{"formula": "Pb2ZrTiO6", "sg": "P4/mmm", "xc": "BLYP", "mean atomic volume [A^3/atom]": 14}
{"formula": "Ga2Al3N4As", "sg": "Imm2", "xc": "MS2", "mean atomic volume [A^3/atom]": 13}
{"formula": "KCuMoN2", "sg": "P-4m2", "xc": "PET-OMat-S (machine-learned potential)", "mean atomic volume [A^3/atom]": 17}
{"formula": "Zr3MnNi2Ge6", "sg": "Immm", "xc": "DFT (PBE)", "mean atomic volume [A^3/atom]": 16}
{"formula": "Hf3ZrN4", "sg": "C2/m", "case": "-3% axial strain in the [010] direction", "xc": "DFT (r2SCAN)", "mean atomic volume [A^3/atom]": 11}
{"formula": "In4Ga2PAs5", "sg": "P3m1", "xc": "DFT (LDA)", "mean atomic volume [A^3/atom]": 25}
{"formula": "cubic spinel CdIn2O4", "case": "+2.25% isotropic strain within the (110) plane", "xc": "PET-OMat-S (machine-learned potential)", "mean atomic volume [A^3/atom]": 15, "lab value": "unstrained CdIn2O4 (Fd-3m): volume 13.75 Å³/atom (diffraction)"}
{"formula": "Mn3ZnF8", "sg": "P-42m", "case": "+1.2% uniaxial strain along [001]", "xc": "SevenNet-0 (machine-learned potential)", "mean atomic volume [A^3/atom]": 12}